1. Zr-Mo-Tc compound Zr4Mo3Tc5 (space group P-6m2), spin-orbit: if heavy: DFT (r2SCAN) r2SCAN square-wire resistivity ρ (w = 8 nm, T = 300 K, any SOC correction included) 211.3 micro-ohm cm
2. (110) Cu5HgSe4Sn2Te4 surface (space group P-42m): DFT (r2SCAN) specific surface energy 0.4 J m-2
3. scandium palladium silicide Sc2PdSi3 (space group Fmmm): r2SCAN, with a core hole site-averaged palladium 3d5/2 XPS binding energy calculated with a core hole 337.40 eV, span of 3d5/2 XPS binding energies over all palladium sites 0.00 eV
4. BH2Pd4 (space group Cmmm): isotropic Eliashberg theory in r2SCAN isotropic Eliashberg Tc (r2SCAN) 0.2 K
5. copper magnesium oxide Cu2MgO3 (space group Pmmn): hybrid DFT (HSE06) HSE06 maximum zone-center phonon frequency without the non-analytical term correction 617 cm⁻¹, band strength A of the most intense infrared absorption with the HSE06 hybrid functional 1221 km/mol per formula unit, volume-normalized sum of all IR mode intensities calculated with HSE06 55.30 km/mol per Å³, relative contribution of the most intense peak to the total infrared intensity at the HSE06 level 37 %, position of the strongest IR peak (HSE06) 463 cm⁻¹
6. sodium silver indium sulfide NaAg3In4S8 (space group R-3m): hybrid DFT (HSE06) net magnetization 0.0 μ_B/atom
7. scandium titanium nitride Sc7Ti4N12 (space group P-1), species: N2, start: crystal: DFT (r2SCAN) (remark: the crystal is unstable) reaction energy for N2 evolution -2.26 eV per molecule
8. Cs3Rb6Re12SeTe29Tl3 (space group R3): r2SCAN+rVV10 bulk elastic modulus 18 GPa
9. silver palladium oxide Ag2PdO3 (space group Imma), (121) surface plane: DFT (r2SCAN) specific surface energy 0.3 J m-2
10. orthorhombic perovskite H3MgNa: hybrid DFT (HSE06) volume 11 Å^3/atom [experimental value: volume = 11.39 Å³/atom (diffraction)]
11. yttrium zirconium nitride Y2Zr3N6 (space group C2/m): DFT (r2SCAN) volume 14 Å^3/atom
12. Pb3Bi2Te6 (space group C2/m): r2SCANh volume 36 Å^3/atom
13. B4COTi4 (space group R3m): DFT (r2SCAN) minimum over directions of the r2SCAN phonon-limited resistivity ρ at 300 K 14.65 micro-ohm cm, resistivity ratio of the least conductive to the most conductive direction at the r2SCAN level 2.69, ρph(77 K) from Ziman's resistivity formula 0.76 micro-ohm cm, temperature coefficient of the phonon-limited resistivity at 300 K in r2SCAN 0.483 % per K, electron transport lifetime τtr at 300 K (Drude model, r2SCAN) 20.8 fs, r2SCAN plasma frequency 3.57 eV
14. titanium niobium oxide TiNb4O5 (space group P4/mmm): anisotropic Eliashberg theory in PBEsol superconducting critical temperature Tc (anisotropic Migdal–Eliashberg) 0.8 K
15. Ag2BiCaLiSn (space group P-4m2): DFT (r2SCAN) bulk elastic modulus 48 GPa
16. SbS2 (space group P21/c): r2SCAN, of the electrons alone, at long wavelengths birefringence magnitude 0.194, real part of the refractive index 3.295
17. Hf8Li3MgN16Zr4 (space group I4/mmm): DFT (PBEsol) E_f -1.7 eV/atom
18. copper bismuth telluride Cu2Bi4Te (space group R-3m): r2SCAN+rVV10 density of states at the Fermi level 0.237 per eV per atom
19. Fe6GeTe4Se4 (space group C222), double counting: fixed, bands: r2scan, kelvin: 600: r2SCAN+DMFT at 600 K with a fixed double counting relative change in ρ at one-tenth of the assumed scattering rate 59 %
20. Li-Pt-In compound LiPtIn2 (space group Fm-3m): DFT (r2SCAN) E_f -0.6 eV/atom
21. vanadium technetium sulfide VTcS4 (space group Pbcm): r2SCAN+rVV10 crystallographic density Dx 4.44 g/cm³, E_coh per atom 4.94 eV/atom
22. NOP (space group P4_1): DFT (r2SCAN) theoretical lowest direct bandgap 6.19 eV
23. Ti4Ta3C4N3 (space group R-3m): DFT (r2SCAN) crystallographic density Dx 9.48 g/cm³, energy relative to competing phases 29 meV/atom, E_coh per atom 7.51 eV/atom, density of states at the Fermi level 0.36 per eV per atom
24. terbium iron chromium oxide Tb4FeCr3O12 (space group P2_1/c): hybrid DFT (HSE06) (remark: 4f levels left out) theoretical bandgap energy 3.4 eV
25. NaCr(SeO3)2 (space group P3): r2SCAN+U E_f -1.5 eV/atom
26. calcium lanthanum carbide Ca3La2C10 (space group Immm), (150) surface plane: DFT (r2SCAN) E_vac − EF 2.5 eV
27. BiNiRh3Te3Y4 (space group R3m): hybrid DFT (HSE06) theoretical lowest direct bandgap 0.82 eV
28. PtTe8 (space group Fmmm): r2SCAN, for the best-conducting or the mean polarisation (remark: above a zero of ε1 at 0.26 eV that is too damped to count) first plasmon energy Ep (best-conducting or mean polarisation) 17.67 eV
29. RbIn5Te8 (space group I-4m2), temperature: 600, bands: hse06, carriers: holes, doping: 19: phonons at Γ and the response to a field (r2SCAN+rVV10) total (electronic + ionic) dielectric constant passed to AMSET 14.3, ħω_po 10 meV
30. chalcopyrite MgP2Sn: r2SCAN+rVV10 E_f -0.4 eV/atom
31. lanthanum iridium tin antimonide LaIr4Sn3Sb9 (space group R3): hybrid DFT (HSE06) theoretical lowest direct bandgap 0.79 eV
32. SSb2Te2 (space group R3m), temperature: 300, bands: hse06, carriers: holes, doping: 19: AMSET without the carriers' screening of phonons (r2SCAN's bands fitted to HSE06's, with spin-orbit coupling) thermoelectric power from AMSET for 10¹⁹ holes/cm³ at 300 K 224 μV/K, peak thermoelectric power factor (PF) for holes calculated with AMSET at 300 K 10.2 μW/(cm K²), maximum p-type power factor along the best axis at 300 K from AMSET 13.2 μW/(cm K²), ratio of the maximum p-type power factor along the best axis to the worst-axis power factor at the same carrier concentration (AMSET, 300 K) 3.3, maximum p-type thermoelectric figure of merit at 300 K (assumed κL) 0.23